Q: What does r²SCAN give for trigonal Ba6RhPdIn (P312)?
A: The Re(ε) at 633 nm is -2.7 and the Im(ε) at 633 nm is 9.9.

Task: estimate the r2SCAN+rVV10 result for cubic Cs2CuScBr6 (Fm-3m).
Answer: electron band mass 4.80 m_e

Q: What does HSE06 give for monoclinic C7H8FNO2S (P2_1/c)?
A: The calculated min. direct gap is 4.84 eV and the calculated fundamental gap including spin–orbit effects is 4.84 eV.

Q: What does r2SCAN+rVV10 give for trigonal CsZn2TlSb2 (P-3m1)?
A: The atomic volume is 32.0 Å³ per atom.

Q: What does r²SCAN give for tetragonal Sc2FeAl (P4/mmm) (remark: elastically unstable)?
A: The theoretical density is 3.96 g/cm3.

In the lab, Au2Pb (Fd-3m) shows a plasma energy of 3.9 eV (a mean that includes the distorted phases below 97 K, from 9 to 300 K, by optical reflectivity, on a single crystal).
Q: What does r²SCAN give for C15 Au2Pb?
A: The plasma frequency is 2.55 eV, the rms band velocity at the Fermi level is 5.49 ×10⁵ m/s and the ρ_0 × λ is 44.0 ×10⁻¹⁶ Ω m².

Q: What does r²SCAN give for rhombohedral LaAcH6 (R-3m)?
A: The atomic volume is 11.6 Å³ per atom.

Q: What does r²SCAN give for TaCrGa (Imma)?
A: The avg. Bader vol. (Ta) is 17.1 Å^3, the avg. Bader vol. (Cr) is 12.5 Å^3 and the avg. Bader vol. (Ga) is 14.9 Å^3.

Q: What does r2SCAN+U give for LiCrCl4 (Imma)?
A: The distance to the convex hull is 28 meV/atom and the theoretical density is 2.57 g/cm3.

Q: What does r²SCAN give for cubic MgCoRhGa (F-43m)?
A: The bare Drude plasma energy is 4.69 eV, the ħω of the lowest plasmon is 16.37 eV, the localised surface plasmon Q factor (−ε_1/ε_2) for 633 nm light is 0.45, the α_s (opaque sample) is 38 %, the visible light transmittance of a 10 nm film is 27 % and the average imaginary part of the interband relative permittivity (800–2500 nm) is 31.

Task: estimate the r²SCAN result for monoclinic K3Tl2RhO6 (C2/m).
Answer: r²SCAN energy gap without spin-orbit interaction 0.98 eV

Task: estimate the r2SCAN+rVV10 result for PdC10N2H8I2Cl2 (P-1).
Answer: average N Bader charge -1.26 e, average H Bader charge 0.12 e, average Pd Bader charge 0.78 e, average C Bader charge 0.16 e, average I Bader charge 0.19 e and average Cl Bader charge -0.57 e

Task: estimate the r²SCAN result for ScCu4In (F-43m).
Answer: Re(ε) at 633 nm -23 and Im(ε) at 633 nm 29

Q: What does r²SCAN give for monoclinic Na2MnScS4 (P2/m)?
A: The Mn 3d contribution to N(E_F) in states per eV per Mn atom is 0.42, the Sc 3d contribution to N(E_F) in states per eV per Sc atom is 0.039 and the S 3p contribution to N(E_F) in states per eV per S atom is 0.22.

Measurements on CaF2 (Fm-3m) find a band gap of 12.6 eV.
Task: estimate the GW (G₀W₀@r2SCAN) result for Ni2In-type CaF2 (P63/mmc).
Answer: calculated E_g 10.62 eV

Task: estimate the r²SCAN result for LaYRhGe (Amm2).
Answer: reflectivity at 450 nm 45 %, reflectivity at 550 nm 46 %, reflectivity at 633 nm 49 % and reflectivity at 650 nm 50 %

Task: estimate the r2SCAN+rVV10 result for orthorhombic RbYMgTe3 (Cmcm).
Answer: shortest Mg–Te bond length 2.75 Å, shortest Y–Te bond length 3.11 Å and shortest Rb–Te bond length 3.65 Å

Q: What does HSE06 give for monoclinic CoAl2Cl8 (cobalt(II) tetrachloroaluminate) (C2/c)?
A: The calculated E_g is 4.31 eV.

Task: estimate the r2SCAN+rVV10 shifted to the HSE06 gap result for monoclinic CsNa2TlI4 (P2/m).
Answer: absorption threshold for vertical transitions at α = 1 μm⁻¹ 4.10 eV, calculated onset energy in excess of the band gap E_g 0.30 eV, absorption threshold for vertical transitions at α = 10 μm⁻¹ 4.39 eV, coefficient of direct absorption for 589 nm light 0.00 per μm and ideal solar cell efficiency for a 0.5 μm thick absorber with direct absorption only 0.0 %

Q: What does r²SCAN give for CeNi2P2 (I4/mmm)?
A: The σ_abs/V for a small spherical nanoparticle in water at λ = 400–700 nm is 18 μm²/μm³ and the σ_abs/V for a small spherical nanoparticle in water at λ = 700–1350 nm is 5.1 μm²/μm³.

Task: estimate the r²SCAN result for hexagonal AlHf4N3 (P6_3/mmc).
Answer: Fermi-level density of states g(E_F) in the presence of SOC 0.23 per eV per atom and E_coh (SOC) 6.79 eV/atom

Q: What does r²SCAN give for cubic K4AgNp3O12 (Im-3m)?
A: The VB1–VB2 splitting in the spin channel of the VBM is 0.00 eV.

Q: What does r²SCAN give for monoclinic ordered MnNiGe0.25Si0.75 (Pm)?
A: The atomic volume is 12.2 Å³ per atom.

Task: estimate the r2SCAN+rVV10 result for tetragonal BaSrBiF2 (I4mm).
Answer: bare Drude plasma energy 4.07 eV, unscreened plasma energy (minimum over polarisation directions) 0.04 eV, ħω of the lowest plasmon 2.37 eV, interband transition threshold 3.50 eV, transparency window width above the plasmon energy 1.13 eV and α_s (opaque sample) 48 %